Computed values

Crystal & Space group & System & experimental value & Theory & Remark & Result \\
\hline
SnSiO4 & No. 7 & (010) surface plane, 16.0 Å thick film & - & r²SCAN & - & conduction band minimum below the vacuum level 5.41 eV \\
Ti2NP & No. 166 & (11-20) surface plane, 6.4 Å thick film & - & LDA & - & electronic density of states near the Fermi level (within about 0.2 eV) 0.604 states/eV per atom \\
Hf3CN2 & P-3m1 & - & - & PET-OMat-S (machine-learned potential) & - & formation enthalpy -1.59 eV atom⁻¹ \\
Mo4Re & No. 12 & (100) surface plane, 19.1 Å thick film & - & GGA-PBEsol & - & workfunction 4.18 eV \\
TiSnS4 & - & As substituting for S (next to 1 Sn and 2 Ti) in a sheet, under -3% of biaxial strain in its plane, 1 in 24 & - & GGA-PBE & - & calculated gap between the highest occupied and lowest unoccupied levels 0.000 eV \\
YScAlN3 & P3m1 & neutral N vacancy (next to 3 Sc and 3 Y), 24-atom cell & - & HSE06 & doubtful & calculated max. energy gap near E_F 0.590 eV; net μ_spin per cell 0.010 Bohr magnetons; maximum atom-resolved spin moment 0.005 Bohr magnetons \\
PbGeSSe & No. 31 & (100) surface plane, 10.2 Å thick film & - & revTPSS & - & calculated lowest direct band-gap energy E_dir 0.789 eV \\
In2Al2P3Bi & Pm & neutral Al-on-In antisite (next to 1 Bi and 3 P), 32-atom cell & - & HSE06@PBE & - & calculated max. energy gap near E_F 0.792 eV; calculated gap between the highest occupied and lowest unoccupied levels 0.792 eV \\
Al2CO & P-6m2 & (11-20) surface, 3.5 Å film & - & HSEsol & - & calculated lowest direct band-gap energy E_dir 3.540 eV \\
TiMoSi2 & No. 11 & - & - & GGA-PBEsol & - & electronic density of states near the Fermi level (within about 0.2 eV) 0.547 states/eV per atom \\
Ti4AgCu & No. 123 & (110) surface plane, 8.2 Å thick film & - & MACE-MPA-0 (machine-learned potential) & - & surface energy per unit area 1.57 J/m2 \\
cubic SrF2 & Fm-3m & - & volume = 15.54 Å³/atom (diffraction) & GGA-PBEsol & - & mean atomic volume 15.9 Å^3/atom \\
Sn3Si2GeO12 & No. 3 & - & - & rigid-ion Morse (force field) & - & θ_D from elastic constants 219.2 K \\
Ti3CN2 & No. 71 & (001) surface plane, 4.5 Å thick film & - & GGA-PBE & doubtful: it includes the strain energy of another functional's geometry & surface energy per unit area 2.76 J/m2 \\
3R-molybdenum(IV) sulfide & No. 160 & - & - & optB88-vdW & - & calculated lowest direct band-gap energy E_dir 1.768 eV \\
InGa3P2Sb2 & No. 8 & - & - & LAK & - & electronic density of states near the Fermi level (within about 0.4 eV) 0.023 states/eV per atom \\